According to TM, Co2HfSi2 (space group I4/mmm) (-0.75% biaxial strain in the (100) plane) has a density of states within about 0.2 eV of the Fermi energy of 0.454 states/eV per atom, an E(ε) − E(0) of 1.826 meV per atom and an average in-plane stress (tensile positive) of -2.897 GPa.

At the r2SCAN meta-GGA level, Mg3Pt2Au (space group P4/mmm) (-1.5% biaxial strain in the (110) plane) (remark: without LO-TO splitting) shows a highest-frequency Γ mode without LO–TO splitting of 327 cm^-1.

At the r²SCAN+D3(BJ) level, SnHf3S8 (space group P-3m1) shows an alloy formation enthalpy from the P-3m1 parent compounds HfS2 and SnS2 of 46.26 meV per atom.

As measured, BaZrO3 (cubic perovskite, Pm-3m) has a smallest direct gap of 5.3 eV (Gamma-Gamma). At the r2SCAN meta-GGA level, BaZrO3 (BZO) (space group Cmmm) shows a calculated direct gap Eg,dir of 3.834 eV.

According to r2SCAN meta-GGA, Sr3La3P3Te2Se (space group Cm) has a mean bond length at the Se site for 6-fold coordination of 3.219 angstrom and a mean bond length at the Te site for 6-fold coordination of 3.297 angstrom.

At the r²SCAN-L level, ZrGe (space group Fm-3m) shows a density of states within about 0.2 eV of the Fermi energy of 0.232 states/eV per atom and an average Fermi velocity of 4.813 10⁵ m/s.

According to RPA@r²SCAN, ordered InAl0.5Ga0.5BP3 (space group P1) has an enthalpy of formation of -0.30 eV/atom.

According to HSE06 hybrid DFT, RhLa2 (space group R-3m) (remark: doubtful: it relaxed to a cell whose proportions differ from the given one's by over 8%) has an average volume per atom of 32.9 Å3/atom.

Experimentally, BP (zinc blende, F-43m) has a highest zone-centre phonon of 794 cm⁻¹ (300 K, Raman scattering). According to GGA-PBEsol, wurtzite boron phosphide (remark: without LO-TO splitting) has a highest-frequency Γ mode without LO–TO splitting of 808 cm^-1.

According to GGA-PBEsol, ordered SrLuCuSe1.5S1.5 (space group Cm) (+3% [010] uniaxial strain, lateral dimensions fixed) has an E(ε) − E(0) of 7.843 meV per atom and a uniaxial stress σ (positive in tension) of 3.786 GPa.

When RuS2 (Pa-3) is measured, the volume is 14.72 Å³/atom (diffraction). According to WC, RuS2 (ruthenium disulphide) (space group Pnnm) has an average volume per atom of 15.1 Å3/atom.

According to rVV10, ZnYAsS (space group R-3m) has an average volume per atom of 22.7 Å3/atom.

At the GW (G0W0 from HSE06) level, ordered Ba0.5Sr0.5SnS2 (space group P2/m) (at the lattice parameters of BaSrSn2Se4) shows a calculated direct gap Eg,dir of 2.217 eV.

According to PET-MAD-S 1.6+D3(BJ) (machine-learned potential), Hg4CdMg2S7 (space group R3m) (+1.5% biaxial strain in (0001), no Poisson relaxation) has a softest optical mode frequency at q = 0 (negative if unstable) of 16.64 cm^-1.

At the vdW-DF3-opt2 level, RbNaAg2Te2 (space group P-3m1) shows a softest optical mode frequency at q = 0 (negative if unstable) of 32.93 cm^-1.

According to r2SCAN meta-GGA, ordered Nb0.5Ta0.5SiC2 (space group P3m1) (-1.6% strain applied along the [11-20] axis) (remark: without LO-TO splitting) has a highest-frequency Γ mode without LO–TO splitting of 726 cm^-1.

According to r²SCAN+rVV10, SnPtTe3S (space group P3m1) (-1% strain applied along the [11-20] axis) has a density of states within about 0.2 eV of the Fermi energy of 0.335 states/eV per atom, an E(ε) − E(0) of 0.469 meV per atom and a uniaxial stress σ (positive in tension) of -0.661 GPa.

According to MS0, Au3In (space group Pmmn) has a density of states within about 0.2 eV of the Fermi energy of 0.286 states/eV per atom.

At the HSE06 hybrid DFT level, CdSr2Sb2 (space group Cmc2_1) shows a highest zone-center phonon frequency of the computed cell of 152.2 cm^-1.

According to BLYP, Ta5Cr (space group C2/m) (+2% uniaxial strain along [001]) has a calculated band gap Eg of 0.00 eV.

According to PET-OMat-S (machine-learned potential), Sc3Sb2Se (space group P-3m1) (remark: without LO-TO splitting) has a highest-frequency Γ mode without LO–TO splitting of 217 cm^-1.

At the BEEF-vdW level, Ga2Ca (space group P6_3/mmc) shows a calculated band gap Eg of 0.00 eV.

At the revPBE0 level, CdB2PbO6 (space group R-3) shows a stiffness matrix element C33 of 141.5 GPa, a stiffness matrix element C44 of 40.47 GPa, a νH of 0.322, a polycrystalline longitudinal elastic wave velocity vl of 5.538 km/s, a polycrystalline transverse sound velocity of 2.837 km/s and a Debye temperature from elastic constants of 419.6 K.

According to HSE06 hybrid DFT, ordered Cs1.5Rb0.5S (space group P-4m2) (under an applied pressure of 1 GPa) has a calculated band gap Eg of 2.86 eV.